Computed values

Within PBEsol, RbNaO (space group R-3m) (remark: doubtful: it relaxed to a cell whose proportions differ from the given one's by over 8%) is found to have an elastic constant C13 of 2.52 GPa, an elastic constant C33 of 2.66 GPa and an elastic constant C44 of 1.28 GPa.
Within r2SCAN, Ge5S2SeTe2 (space group C2/m) is found to have a volume of 23.0 Å³/atom.
Within MACE-MPA-0 (machine-learned potential), RhSn2 (space group I4/mcm) is found to have a volume of 20.1 Å³/atom. As measured, it has a volume of 19.25 Å³/atom (diffraction).
the hafnium tantalum boride HfTaB4 (space group Immm) was studied in rev-vdW-DF2, where its formation energy equals -0.92 eV/atom.
Within AM05, TaNi intermetallic (space group P4/mmm) (remark: without LO-TO splitting) is found to have a highest zone-center phonon of 241 cm-1.
AlPdGa intermetallic (space group P-6m2) was studied in r2SCAN, where its resistivity times mean free path, ρλ (in the basal plane) equals 12.41 10⁻¹⁶ Ω m² and its resistivity times mean free path, ρλ (along c) equals 11.34 10⁻¹⁶ Ω m².
Within r2SCAN, GaAlPAs (space group R3m) (-2% uniaxial deformation along [0001]) is found to have a lowest optical phonon at the zone centre (negative if imaginary) of 76.71 cm⁻¹.
Within PBEsol, Rb4SeTe (space group R-3m) ((11-20) in-plane biaxial strain of -2.4%) is found to have an energy relative to the unstrained cell of 3.845 meV/atom and a mean in-plane stress, positive in tension of -0.572 GPa.
Within HSE06, the nickel platinum bromide NiPtBr6 (space group R-3) (remark: not the ground state) is found to have a bulk modulus of 34 GPa.
Within r2SCAN, the magnesium gold zinc selenide MgAuZn2Se4 (space group I-42m) is found to have a lowest optical phonon at the zone centre (negative if imaginary) of 34.86 cm⁻¹.
CdCN2 (space group R-3m) was studied in LDA, where its density of states within about 0.2 eV of the Fermi level equals 0.200 states/eV per atom and its mean Fermi velocity equals 3.757 10⁵ m/s.
HfIr2In intermetallic (space group Fm-3m) was studied in PBEsol (remark: without LO-TO splitting), where its highest zone-center phonon equals 172 cm-1.
Within rev-vdW-DF2, the magnesium aluminum selenide MgAl2Se4 (space group I-42m) (remark: doubtful) is found to have a hole mass (harmonic mean over directions) of 0.900 m_e.
Within PBEsol, Sr2CdO2Br2 (space group C2/m) (remark: without LO-TO splitting) is found to have a highest zone-center phonon of 565 cm-1.
Within AM05, Zn5Se2Te3 (space group R3m) is found to have a formation energy of -0.38 eV/atom.
Within r2SCAN, NbWMo2 intermetallic (space group P4/mmm) is found to have a resistivity from phonons at 300 K (in the basal plane) of 4.126 μΩ cm, a resistivity from phonons at 300 K (along c) of 4.253 μΩ cm, an electron-phonon coupling constant λ of 0.239 and an electrons' mean free path at 300 K of 20.50 nm.
Within r2SCAN, Sc3Ru2Cu intermetallic (space group Cmmm) is found to have a density of states within about 0.2 eV of the Fermi level of 0.407 states/eV per atom, a Drude plasma energy (mean over directions) of 4.369 eV and a resistivity times mean free path, ρλ (mean over directions) of 14.51 10⁻¹⁶ Ω m².
Within PBEsol, NiCo2Sn2 intermetallic (space group P3m1) is found to have a resistivity at 300 K of 17.6 μΩ cm.
Within r2SCAN, IrRhIn2 intermetallic (space group P4/mmm) is found to have a density of 13.12 g/cm³, a mean distance to the nearest neighbour of 2.784 Å, a mean distance from Rh to its 8 nearest neighbours of 2.784 Å and a mean distance from Ir to its 8 nearest neighbours of 2.784 Å.
Within TM, Mg2Zn2S3Te (space group R3m) (+1.5% biaxial strain in the (0001) plane) is found to have a volume of 23.5 Å³/atom.
B4P3N (space group Imm2) ((010) in-plane biaxial strain of +2%) was studied in rVV10, where its lowest optical phonon at the zone centre (negative if imaginary) equals 81.61 cm⁻¹.
MoWS4 (space group P-6m2) was studied in rVV10, where its highest zone-centre vibration of the computed cell equals 444.1 cm⁻¹.
RbSnAs (space group R3m) was studied in PBEsol, where its elastic Debye temperature equals 197.7 K.
Ca2Sn3Zn intermetallic (space group P1) was studied in HSE06, where its calculated band gap equals 0.00 eV.